DFT results

Q: What does r2SCAN meta-GGA give for LaBi2O4Te [P4/mmm]?
A: The volume is 20.1 Å³/atom.

Q: What does r2SCAN+U give for Fr2CoF5 [Pmmm]?
A: The volume is 22.8 Å³/atom.

Task: estimate the r2SCAN meta-GGA result for the Ca-Mg-Au-Zn compound Ca2MgAu3Zn4 [P-4m2].
Answer: volume 20.0 Å³/atom

Task: estimate the r2SCAN meta-GGA result for ZrAu2Al2 [P4/nmm].
Answer: volume 18.1 Å³/atom

Task: estimate the r2SCAN meta-GGA result for magnesium platinum oxide (MgPtO3) [Cmcm].
Answer: volume 10.1 Å³/atom

Q: What does r2SCAN meta-GGA give for titanium niobium nitride (Ti2NbN3) [Immm]?
A: The volume is 9.9 Å³/atom.

Task: estimate the r2SCAN meta-GGA result for ErCuW2O8 [P-1].
Answer: volume 12.7 Å³/atom

Q: What does r2SCAN+U give for Li2NiCl4 [Cmmm]?
A: The volume is 18.7 Å³/atom.

Task: estimate the r2SCAN+rVV10 result for rubidium lanthanum titanium selenide (RbLaTiSe4) [P21/m].
Answer: volume 30.9 Å³/atom

Task: estimate the r2SCAN meta-GGA result for ZrMn2CP [Cmcm].
Answer: volume 12.6 Å³/atom

Task: estimate the r2SCAN meta-GGA result for barium zirconium ruthenium oxide (Ba3ZrRuO7) [I4mm].
Answer: volume 15.3 Å³/atom

Q: What does r2SCAN meta-GGA give for lithium calcium fluoride (Li2Ca5F12) [C2/m]?
A: The volume is 13.1 Å³/atom.

Task: estimate the r2SCAN meta-GGA result for yttrium magnesium silicide (Y2MgSi2) [P4/mbm].
Answer: volume 21.8 Å³/atom

Task: estimate the r2SCAN meta-GGA result for the Cu-Ag-Au compound CuAgAu2 [P4/mmm].
Answer: volume 16.0 Å³/atom

Q: What does r2SCAN meta-GGA give for strontium americium vanadium oxide (SrAm3V4O16) [P-4m2]?
A: The volume is 14.2 Å³/atom.

Q: What does r2SCAN meta-GGA give for Ni6Rh5Pt [Immm]?
A: The volume is 12.6 Å³/atom.

Q: What does r2SCAN+rVV10 give for C16H14Cl2O3 [P21]?
A: The volume is 9.6 Å³/atom.

Task: estimate the r2SCAN+U result for uranium neptunium oxide (UNpO5) [C2/c].
Answer: volume 16.1 Å³/atom

Task: estimate the r2SCAN meta-GGA result for platinum gallium antimonide (Pt5GaSb) [P4/mmm].
Answer: volume 16.8 Å³/atom

Q: What does r2SCAN meta-GGA give for Lu2GeO5 [C2/c]?
A: The volume is 13.5 Å³/atom.

Q: What does r2SCAN meta-GGA give for the Y-Pt-Zn compound Y4Pt3Zn [Pmm2]?
A: The volume is 22.4 Å³/atom.

Q: What does r2SCAN meta-GGA give for scandium gold zinc carbide (Sc4AuZnC2) [P-6m2]?
A: The volume is 16.9 Å³/atom.

Task: estimate the r2SCAN meta-GGA result for palladium gallium antimonide (PdGaSb) [P42/mmc].
Answer: volume 20.7 Å³/atom

Task: estimate the r2SCAN+rVV10 result for C6H4Cl8N2P4 [P21/c].
Answer: volume 18.3 Å³/atom
In experiments on C6H4Cl8N2P4 (P21/c), the volume is 18.60 Å³/atom (100 K, diffraction).

Q: What does r2SCAN meta-GGA give for Ti2CAs [P63/mmc]?
A: The volume is 13.3 Å³/atom.

Task: estimate the r2SCAN+U+rVV10 result for rubidium tin vanadium bromide (RbSnVBr6) [P312].
Answer: volume 35.1 Å³/atom

Task: estimate the r2SCAN meta-GGA result for Zr2MnRh [P4/mmm].
Answer: volume 17.9 Å³/atom

Q: What does r2SCAN meta-GGA give for lithium uranium tantalum nitride (Li2UTa3N6) [C2/m]?
A: The volume is 11.0 Å³/atom.

Task: estimate the r2SCAN meta-GGA result for lanthanum palladium arsenide (La2Pd6As3) [P-62m].
Answer: volume 19.3 Å³/atom

Q: What does r2SCAN+rVV10 give for C16H14O4 [P-1]?
A: The volume is 8.5 Å³/atom.

Q: What does r2SCAN meta-GGA give for HfNbGe2Sb2 [P4mm]?
A: The volume is 19.9 Å³/atom.

Q: What does r2SCAN meta-GGA give for the Ba-Ir-Ag-Au compound Ba6IrAgAu2 [R3]?
A: The volume is 42.7 Å³/atom.